{"compound": "chalcopyrite cadmium silicon arsenide", "system": "Ag dopant on a Si site, sublattice concentration 1/8", "method": "DFT-HSE06", "computed largest Eg near the Fermi energy [eV]": 0.868, "computed energy gap between occupied and unoccupied states [eV]": 0.000, "experimental value": "undoped CdSiAs2 (chalcopyrite, I-42d): band gap 1.6 eV (298 K)"}
{"compound": "ordered Cd₀.₆Zn₀.₄Se₀.₈Te₀.₂", "space_group": "Cm, monoclinic", "system": "neutral Se-on-Cd antisite defect (site 2 of 3), supercell size: 30 atoms", "method": "DFT-HSE06", "computed largest Eg near the Fermi energy [eV]": 1.034, "computed energy gap between occupied and unoccupied states [eV]": 1.034}
{"compound": "Ba₂AgSbO₆", "space_group": "I4/m, tetragonal", "system": "neutral Sb vacancy, supercell size: 50 atoms", "method": "DFT-r2SCAN", "remark": "doubtful", "computed largest Eg near the Fermi energy [eV]": 0.242}
{"compound": "Mg₃SnSe₄", "space_group": "I4̄2m, tetragonal", "system": "Pb dopant on a Sn site, sublattice concentration 1/5", "method": "DD-r2SCANH", "computed largest Eg near the Fermi energy [eV]": 2.218, "computed energy gap between occupied and unoccupied states [eV]": 2.218}
{"compound": "InGaS3", "space_group": "P61", "system": "Pb substituting for In, 1 in 6", "method": "DFT-HSE06", "computed largest Eg near the Fermi energy [eV]": 1.985, "computed energy gap between occupied and unoccupied states [eV]": 0.000, "experimental value": "undoped InGaS3 (P61): band gap 2.73 eV (imaging spectroscopic ellipsometry)"}
{"compound": "cubic NaO₃Cl", "system": "Mg dopant on a Na site, sublattice concentration 1/8", "method": "HISS", "computed largest Eg near the Fermi energy [eV]": 6.078, "computed energy gap between occupied and unoccupied states [eV]": 0.401, "M_tot per cell [Bohr magnetons]": 1, "maximum local spin moment [Bohr magnetons]": 0.083}
{"compound": "Ac₂MnNiO₆", "space_group": "C2/m, monoclinic", "system": "neutral Ni-on-Mn antisite defect, supercell size: 40 atoms", "method": "DD-r2SCANH", "computed largest Eg near the Fermi energy [eV]": 1.163, "computed energy gap between occupied and unoccupied states [eV]": 1.163, "M_tot per cell [Bohr magnetons]": 17, "maximum local spin moment [Bohr magnetons]": 2.866}
{"compound": "Sc₂Ga₂GeO₈", "space_group": "C2/m, monoclinic", "system": "neutral Sc vacancy, supercell size: 26 atoms", "method": "DFT-HSE06", "computed largest Eg near the Fermi energy [eV]": 2.375, "computed energy gap between occupied and unoccupied states [eV]": 2.375, "M_tot per cell [Bohr magnetons]": 3, "maximum local spin moment [Bohr magnetons]": 0.832}
{"compound": "KLuO2", "space_group": "R-3m", "system": "neutral O vacancy, 28-atom cell", "method": "DFT-r2SCAN", "computed largest Eg near the Fermi energy [eV]": 2.657, "computed energy gap between occupied and unoccupied states [eV]": 1.217}
{"compound": "In₂Al₄As₃Sb₃", "space_group": "Cm, monoclinic", "system": "Ga dopant on an Al site (site 1 of 4), doped with 6.25% gallium", "method": "DFT-HSE06", "computed largest Eg near the Fermi energy [eV]": 0.961, "computed energy gap between occupied and unoccupied states [eV]": 0.961}
{"compound": "ordered CuInS₁.₅Te₀.₅", "space_group": "C2, monoclinic", "system": "Hg dopant on a Cu site, sublattice concentration 1/8", "method": "DFT-HSE06", "computed largest Eg near the Fermi energy [eV]": 0.817, "computed energy gap between occupied and unoccupied states [eV]": 0.000}
{"compound": "ordered W₀.₂₅Mo₀.₇₅Se₁.₂₅Te₀.₇₅", "space_group": "Pm, monoclinic", "method": "TASK", "computed largest Eg near the Fermi energy [eV]": 1.106, "computed energy gap between occupied and unoccupied states [eV]": 1.106}
{"compound": "Ca₄SnTe₅", "space_group": "I4/mmm, tetragonal", "system": "Sr dopant on a Ca site (site 1 of 2), doped with 25% strontium", "method": "DFT-r2SCAN", "computed largest Eg near the Fermi energy [eV]": 0.941, "computed energy gap between occupied and unoccupied states [eV]": 0.941}
{"compound": "Ge3Zr2TiO9", "space_group": "P3", "system": "Ga substituting for Ge (site 2 of 3), 1 in 9", "method": "DFT-HSE06", "computed largest Eg near the Fermi energy [eV]": 1.956, "computed energy gap between occupied and unoccupied states [eV]": 1.956, "M_tot per cell [Bohr magnetons]": 1, "maximum local spin moment [Bohr magnetons]": 0.224}
{"compound": "SiO₂ (silicon dioxide)", "space_group": "C2, monoclinic", "system": "Se dopant on a Si site (site 4 of 4), doped with 12.5% selenium", "method": "DFT-HSE06", "computed largest Eg near the Fermi energy [eV]": 5.613, "computed energy gap between occupied and unoccupied states [eV]": 5.613, "experimental value": "undoped SiO2 (quartz, P3121): band gap 9.0 eV (approximate)"}
{"compound": "hexagonal diamond Si", "space_group": "P63/mmc", "method": "DFT (LDA)", "computed largest Eg near the Fermi energy [eV]": 0.317, "computed energy gap between occupied and unoccupied states [eV]": 0.317, "experimental value": "optical gap 1.2 eV (4H, single crystal)"}
{"compound": "ordered In₀.₇₅Ga₀.₂₅P", "space_group": "R3m, rhombohedral", "system": "Sb dopant on a P site (site 4 of 8), sublattice concentration 1/24", "method": "GW (G₀W₀@r2SCAN)", "computed largest Eg near the Fermi energy [eV]": 1.024, "computed energy gap between occupied and unoccupied states [eV]": 1.024, "experimental value": "In0.75Ga0.25P (P63mc): band gap 1.6 eV (nanostructure, 10 K, photoluminescence assigned to band-to-band emission)"}
{"compound": "KYIn2Cl6", "space_group": "R3", "system": "Sr substituting for Y, 1 in 4", "method": "DD-r2SCANH", "remark": "doubtful", "computed largest Eg near the Fermi energy [eV]": 2.588}
{"compound": "Cd4S3Se", "space_group": "P-4m2", "system": "neutral Cd vacancy (next to 2 S and 2 Se), 32-atom cell", "method": "HISS", "remark": "doubtful: the moment doesn't fit the electron count, so bands are partly filled on this k-mesh", "computed largest Eg near the Fermi energy [eV]": 1.536, "computed energy gap between occupied and unoccupied states [eV]": 0.000, "M_tot per cell [Bohr magnetons]": 1.25, "maximum local spin moment [Bohr magnetons]": 0.393}
{"compound": "cristobalite-like germanium diselenide", "space_group": "I4̄2d, tetragonal", "system": "Re dopant on a Ge site, sublattice concentration 1/10", "method": "EV93", "remark": "doubtful", "computed largest Eg near the Fermi energy [eV]": 0.438, "experimental value": "undoped GeSe2 (amorphous): optical gap 2.1 eV (298 K)"}
{"compound": "MgZn5O6", "space_group": "P2", "method": "LAK", "computed largest Eg near the Fermi energy [eV]": 1.809, "computed energy gap between occupied and unoccupied states [eV]": 1.809}
{"compound": "BeHg3Te4", "space_group": "P-43m", "system": "Ga substituting for Hg, 1 in 12", "method": "DFT-HSE06", "computed largest Eg near the Fermi energy [eV]": 0.737, "computed energy gap between occupied and unoccupied states [eV]": 0.000}
{"compound": "YScN₂", "space_group": "Pmm2, orthorhombic", "system": "neutral Sc vacancy (site 2 of 4), supercell size: 32 atoms", "method": "r2SCAN+D3(BJ)-ATM", "remark": "doubtful: the moment doesn't fit the electron count, so bands are partly filled on this k-mesh", "computed largest Eg near the Fermi energy [eV]": 0.512, "computed energy gap between occupied and unoccupied states [eV]": 0.000}
{"compound": "ordered In₀.₇₅Ga₀.₂₅Te₀.₅Se₀.₅", "space_group": "P3m1, trigonal", "system": "neutral Ga vacancy (site 1 of 2), supercell size: 48 atoms", "method": "r2SCAN+D3(BJ)", "remark": "doubtful: the moment doesn't fit the electron count, so bands are partly filled on this k-mesh", "computed largest Eg near the Fermi energy [eV]": 0.279, "computed energy gap between occupied and unoccupied states [eV]": 0.000}
{"compound": "Cd₆S₅Te", "space_group": "Cm, monoclinic", "method": "SCAN0", "computed largest Eg near the Fermi energy [eV]": 2.273, "computed energy gap between occupied and unoccupied states [eV]": 2.273}
{"compound": "AgGaSeTe", "space_group": "I2₁2₁2₁, orthorhombic", "system": "Zn dopant on a Ga site, sublattice concentration 1/8", "method": "DFT-HSE06", "computed largest Eg near the Fermi energy [eV]": 1.220, "computed energy gap between occupied and unoccupied states [eV]": 0.000}
{"compound": "Li₃ClI₂", "space_group": "Imm2, orthorhombic", "system": "neutral Cl vacancy, supercell size: 30 atoms", "method": "GW (G₀W₀@r2SCAN)", "computed largest Eg near the Fermi energy [eV]": 2.818, "computed energy gap between occupied and unoccupied states [eV]": 2.457}
{"compound": "ordered Ge₀.₆Si₀.₄", "space_group": "C2/c, monoclinic", "system": "In dopant on a Ge site (site 1 of 3), sublattice concentration 1/18", "method": "DFT-HSE06", "computed largest Eg near the Fermi energy [eV]": 0.777, "computed energy gap between occupied and unoccupied states [eV]": 0.000, "experimental value": "Ge0.6Si0.4 (alloy, amorphous): optical gap 1.53 eV (film, hydrogenated (about 10 at.% H), E04 gap (absorption 10^4 cm-1), photothermal deflection spectroscopy)"}
{"compound": "ordered Mg₀.₅Hg₀.₅Se", "space_group": "P1, triclinic", "system": "Zn dopant on a Hg site (site 1 of 2), sublattice concentration 1/8", "method": "DFT-HSE06", "computed largest Eg near the Fermi energy [eV]": 1.793, "computed energy gap between occupied and unoccupied states [eV]": 1.793}
{"compound": "zinc blende Si₀.₅Ge₀.₅", "system": "Na dopant on a Si site, sublattice concentration 1/27", "method": "CAM-B3LYP", "remark": "doubtful", "computed largest Eg near the Fermi energy [eV]": 2.321, "computed energy gap between occupied and unoccupied states [eV]": 2.321, "M_tot per cell [Bohr magnetons]": 1, "experimental value": "Si0.5Ge0.5 (alloy, amorphous): optical gap 1.43 eV (film, hydrogenated a-Si,Ge:H, about 50 at.% Ge, magnetron sputtered, Tauc plot)"}
{"compound": "Y₃ScO₆", "space_group": "R3̄, rhombohedral", "system": "In dopant on a Sc site (site 1 of 2), sublattice concentration 1/4", "method": "DFT-r2SCAN", "computed largest Eg near the Fermi energy [eV]": 4.940, "computed energy gap between occupied and unoccupied states [eV]": 4.940}
{"compound": "ordered SnS₀.₇₅SeTe₀.₂₅", "space_group": "Pm, monoclinic", "system": "neutral S vacancy (site 1 of 3), supercell size: 24 atoms", "method": "HSE06+D3(BJ)", "computed largest Eg near the Fermi energy [eV]": 0.224, "computed energy gap between occupied and unoccupied states [eV]": 0.224}